Within r2SCAN+U, PbFe₃O₁₃P₃ in P2₁/m is found to have a total magnetic moment per atom of 0.25 Bohr magnetons per atom.
Within DFT-r2SCAN, Zn₄Ca₃Ge₄ in Immm is found to have a Ca 3d partial density of states at the Fermi level per eV per Ca atom of 0.32, a Zn 3d partial density of states at the Fermi level per eV per Zn atom of 0.008, a Ge 4s partial density of states at the Fermi level per eV per Ge atom of 0.010 and a Ge 4p partial density of states at the Fermi level per eV per Ge atom of 0.21.
AcPm₂Cs₃Te₆ in C2/m was studied in r2SCAN+rVV10, where its electron density-of-states effective mass equals 1.2 m_0, its electron effective density of states (Nc) at 300 K equals 3.2e+19 cm⁻³, its ΔE to next CB equals 0.27 eV, its valence-band hole effective mass equals 0.68 m_0, its m*_DOS,h equals 1.2 m_0 and its VB effective density of states at 300 K equals 3.4e+19 cm⁻³.
Within DFT-r2SCAN, Cd₂Na₂RbF₇ in I4/mmm is found to have an absolute value of the nuclear quadrupole coupling constant of sodium of 1.87 MHz, a maximum sodium nuclear quadrupole resonance (NQR) frequency of 0.937 MHz, an EFG Vzz (Cd) of -1.71 ×10²¹ V/m² and a Cd quadrupolar asymmetry parameter ηQ of 0.00.
Sr₂CsCl₅ in Immm was studied in r2SCAN+rVV10, where its incompressibility equals 26 GPa.
IrV₂Si in Immm was studied in DFT-r2SCAN, where its formation energy per atom equals -0.61 eV atom⁻¹.
Within DFT-r2SCAN, SnIn₂Mg₅ in Immm is found to have a color coordinate L* of 92, a color coordinate a* of 0.00, a CIE b* of 0.00 and a C* of 0.00.
Within DFT-r2SCAN, Ni8IrS8 in Fm-3m is found to have an average Bader volume per Ni atom of 11.0 Å3, an average Bader volume per Ir atom of 16.4 Å3 and an average Bader volume per S atom of 17.9 Å3.
CoMgCuO₄ in Imma was studied in DFT-HSE06, where its calculated VBM–CBM gap equals 2.26 eV.
YbPuO4 in R-3m was studied in r2SCAN shifted to the HSE06 gap, where its direct-transition absorption onset at α = 1 × 10⁴ cm⁻¹ equals 3.35 eV, its calculated offset of the absorption onset above the band gap equals 0.79 eV, its direct-transition absorption onset at α = 10 × 10⁴ cm⁻¹ equals 4.04 eV, its coefficient of direct absorption for 589 nm light equals 0.00 per μm and its ideal PCE at 0.5 μm absorber thickness (direct transitions only) equals 1.9 %.
AcSBr in P2₁/c was studied in r2SCAN+rVV10 shifted to the HSE06 gap, where its long-wavelength refractive index equals 2.11, its ε∞ equals 4.46, its n at 589 nm equals 2.18, its birefringence Δn at long wavelengths equals 0.067, its optical birefringence at 589 nm equals 0.081 and its V-number equals 23.
C₂₀H₁₆Br₂ in P1̄ was studied in r2SCAN+rVV10, where its elastic constant C44 equals 6.1 GPa, its elastic constant C55 equals 4.3 GPa, its elastic constant C66 equals 7.3 GPa, its elastic constant C14 equals 1.8 GPa, its elastic constant C15 equals -1.1 GPa and its elastic constant C16 equals -1.2 GPa.
Within DFT-r2SCAN, Pd₆Ca₂GeB in R3̄m (remark: metallic, and in good metals electrons carry most of the heat) is found to have a bulk-to-shear modulus ratio of 3.00, a longitudinal sound velocity of 4.71 km s⁻¹, a shear sound velocity of 2.26 km s⁻¹, a Debye-averaged speed of sound of 2.54 km s⁻¹, a ΘD of 291 K and a minimum lattice contribution to the thermal conductivity of 0.76 W/m·K.
Within r2SCAN+rVV10, PuPbLi₂Cl₈ in P1̄ is found to have an electron density-of-states effective mass of 18 m_0, an electron effective density of states (Nc) at 300 K of 1.9e+21 cm⁻³, a gap to the next-higher conduction band in the same spin channel of 0.34 eV, an absolute energy difference between the majority- and minority-spin conduction band edges of 1.04 eV, a valence-band hole effective mass of 1.7 m_0 and a m*_DOS,h of 2.0 m_0.
Within r2SCAN+rVV10, In₄SbTe₃ in I4/mmm is found to have a ⟨q_Bader⟩(In) of 0.64 e, a ⟨q_Bader⟩(Sb) of -0.52 e and a ⟨q_Bader⟩(Te) of -0.68 e.
PbPF₆Br in P1 was studied in r2SCAN shifted to the HSE06 gap, where its index of refraction at 589 nm almost perpendicular to the ab-plane equals 1.60, its index of refraction at 8° to the a-axis for a wavelength of 589 nm equals 1.82 and its refractive index n along b* at 589 nm equals 1.89.
Within DFT-r2SCAN, In₈PdCe₂ in P4/mmm is found to have a calculated VBM–CBM gap of 0.00 eV. Experimentally, it has a band gap of 0 eV (a metal, no gap).
Within r2SCAN+rVV10, InPbBrF₂ in P2₁/m is found to have an energy above the convex hull of 96 meV atom⁻¹, a cohesive energy Ec of 3.60 eV atom⁻¹, a density ρ of 6.02 g/cm³ and a ΔEf with SOC of -1.723 eV atom⁻¹.
AlIr₄ in I4/m was studied in DFT-r2SCAN, where its Ir 5d partial density of states at the Fermi level per eV per Ir atom equals 0.94 and its Al 3p partial density of states at the Fermi level per eV per Al atom equals 0.12.
Within DFT-r2SCAN, Ir₂RuHf in P4/mmm is found to have an interband contribution to ε2 at 3 eV of 18 and an interband contribution to ε2 at 5 eV of 15.
Within DFT-r2SCAN, Al₂₄Pt₉Y₄ in P1̄ is found to have a plasma frequency ωp of 3.26 eV, an rms band velocity at the Fermi level of 6.16 ×10⁵ m/s, a bulk resistivity × electron mean free path of 30.2 ×10⁻¹⁶ Ω m², a min. plasma freq. of 2.02 eV, a plasma frequency along the direction where it is highest of 3.78 eV and a resistivity scaling figure of merit ρλ for the best axis of 23.4 ×10⁻¹⁶ Ω m².
In₂Ba₃P₄ in C2/c was studied in r2SCAN+rVV10, where its bulk-to-shear modulus ratio equals 1.92, its longitudinal sound velocity equals 4.06 km s⁻¹, its shear sound velocity equals 2.25 km s⁻¹, its Debye-averaged speed of sound equals 2.51 km s⁻¹, its ΘD equals 240 K and its minimum lattice contribution to the thermal conductivity equals 0.49 W/m·K.
Within DFT-HSE06, K4AuHCl2 in P2/m is found to have a calculated direct gap Eg^dir of 3.53 eV, a calculated Eg^SOC of 3.42 eV and a calculated Eg^dir (with SOC) of 3.42 eV.
Within DFT-r2SCAN, Ag₂Li₂Cl₅ in Ima2 is found to have an average Bader volume per Li atom of 3.8 Å3, an average Bader volume per Ag atom of 20.6 Å3 and an average Bader volume per Cl atom of 32.0 Å3.
Within DFT-r2SCAN, Ga₂IrMgSr₂ in Ibam is found to have an EFG Vzz (Sr) of 3.05 ×10²¹ V/m², a Sr quadrupolar asymmetry parameter ηQ of 0.65, an absolute value of the nuclear quadrupole coupling constant of strontium of 22.5 MHz, a maximum strontium nuclear quadrupole resonance (NQR) frequency of 3.62 MHz, an EFG Vzz (Mg) of 0.79 ×10²¹ V/m² and a Mg quadrupolar asymmetry parameter ηQ of 0.01.
Within r2SCAN+U, CaMg6MnO8 in P4/mmm is found to have a ⟨q_Bader⟩(Ca) of 1.48 e, a ⟨q_Bader⟩(Mg) of 1.75 e, a ⟨q_Bader⟩(Mn) of 1.46 e and a ⟨q_Bader⟩(O) of -1.68 e.
Within DFT-r2SCAN, CoLaSb in Cmcm is found to have a plasma frequency ωp of 1.63 eV, an rms band velocity at the Fermi level of 1.91 ×10⁵ m/s, a bulk resistivity × electron mean free path of 39.8 ×10⁻¹⁶ Ω m², a min. plasma freq. of 1.43 eV, a plasma frequency along the direction where it is highest of 1.83 eV and a resistivity scaling figure of merit ρλ for the best axis of 33.4 ×10⁻¹⁶ Ω m².
CoSi₂ in Cmce was studied in DFT-r2SCAN, where its DOS at the Fermi level equals 0.22 per eV per atom.
Yb4Mn2Sn5 in C2/m was studied in DFT-r2SCAN, where its ⟨q_Bader⟩(Yb) equals 1.34 e, its ⟨q_Bader⟩(Mn) equals 0.31 e and its ⟨q_Bader⟩(Sn) equals -1.19 e.
Within DFT-r2SCAN, Ca2Pd4GaAl3 in P-4m2 is found to have a ⟨q_Bader⟩(Ca) of 1.44 e, a ⟨q_Bader⟩(Pd) of -1.91 e, a ⟨q_Bader⟩(Ga) of 0.17 e and a ⟨q_Bader⟩(Al) of 1.53 e.
Within r2SCAN+rVV10, Ca2EuSbBr3 in P4/mmm is found to have a ⟨q_Bader⟩(Ca) of 1.50 e, a ⟨q_Bader⟩(Eu) of 1.43 e, a ⟨q_Bader⟩(Sb) of -1.93 e and a ⟨q_Bader⟩(Br) of -0.83 e.
Within DFT-r2SCAN, Pd₇W in I4/mmm is found to have a width of the energy range where the principal components of Re ε differ in sign of 0.00 eV and an interband ε2 averaged over 800–2500 nm of 66.